Q: What does hybrid DFT (HSE06) give for CsYO2 in R-3m?
A: The theoretical E_g is 3.98 eV.

Q: What does hybrid DFT (HSE06) give for LaTaAsO in P4/nmm?
A: The theoretical E_g is 0.00 eV.

Task: estimate the r²SCAN+D3(BJ)-ATM result for InGa2AlAs4 in R3m (same cell size and shape as InGa2AlP4).
Answer: theoretical E_g 1.26 eV

Q: What does DD-RSH-CAM+SOC give for LaSF in P6_3/mmc?
A: The theoretical E_g is 3.46 eV.
In experiments on LaSF (P4/nmm), the optical gap is 2.8 eV (at an unstated temperature).

Task: estimate the hybrid DFT (HSE06) result for Mo2PtCo in Pmm2.
Answer: theoretical E_g 0.00 eV

Q: What does hybrid DFT (HSE06) give for KAgAcScSe4 in P2/m?
A: The theoretical E_g is 2.21 eV.

Task: estimate the LDA (VWN) result for TiHf2CN2 in I4mm.
Answer: theoretical E_g 0.00 eV

Q: What does PBEsol+DMFT give for Zr3RuPd2Al3 in P-62m?
A: The theoretical E_g is 0.00 eV.

Task: estimate the hybrid DFT (HSE06) result for La2Y3LiS8 in P1.
Answer: theoretical E_g 2.80 eV

Q: What does DFT (r2SCAN) give for SrTa2S5O in Cm (+2% strain applied along the [001] axis)?
A: The theoretical E_g is 1.56 eV.

Task: estimate the SCAN result for Mg2Al2Se3Te2 in P-3m1.
Answer: theoretical E_g 2.22 eV

Q: What does hybrid DFT (HSE06) give for CdHgSTe in R3m (-1.2% biaxial strain parallel to (10-10))?
A: The theoretical E_g is 0.00 eV.

Task: estimate the PBEsol+D3 result for SnSTe in I2_12_12_1 (-1% strain applied along the [100] axis) (remark: doubtful: it relaxed to a cell whose proportions differ from the given one's by over 8%).
Answer: theoretical E_g 0.34 eV

Q: What does AM05 give for cubic InN (+0.8% biaxial strain parallel to (001))?
A: The theoretical E_g is 0.00 eV.
As measured, unstrained InN (zincblende, F-43m) has a band gap of 0.61 eV (direct).

Q: What does hybrid DFT (HSE06) give for Rh2Co3Ni in C2/m?
A: The theoretical E_g is 0.00 eV.

Q: What does r²SCAN+D4 give for Al4NAs3 in Amm2 ((001)-plane biaxial strain: +1.5%, cell clamped out of plane)?
A: The theoretical E_g is 0.00 eV.

Task: estimate the hybrid DFT (HSE06) result for Mg2CdSc6In3 in C2/m (+2.4% biaxial strain parallel to (100)).
Answer: theoretical E_g 0.00 eV

Task: estimate the r²SCAN+rVV10 result for FeRu3Ga12 in Amm2.
Answer: theoretical E_g 0.47 eV

Task: estimate the hybrid DFT (HSE06) result for Hf2Zr2CN3 in P-3m1.
Answer: theoretical E_g 0.00 eV

Q: What does r²SCAN+rVV10 give for L10 MnAl (-1% strain applied along the [100] axis)?
A: The theoretical E_g is 0.00 eV.

Task: estimate the HISS result for Au3NbS3Te in R3m.
Answer: theoretical E_g 1.73 eV

Task: estimate the hybrid DFT (HSE06) result for ScAlN2 in C2/m (-1% uniaxial strain along [100]).
Answer: theoretical E_g 1.93 eV

Task: estimate the DFT (LDA) result for Ga4SnSb2S in I-42m (remark: doubtful: the gap is so narrow that the bands may be crossed or inverted).
Answer: theoretical E_g 0.08 eV

Q: What does hybrid DFT (HSE06) give for Al3GaN2PAs in Cm?
A: The theoretical E_g is 0.00 eV.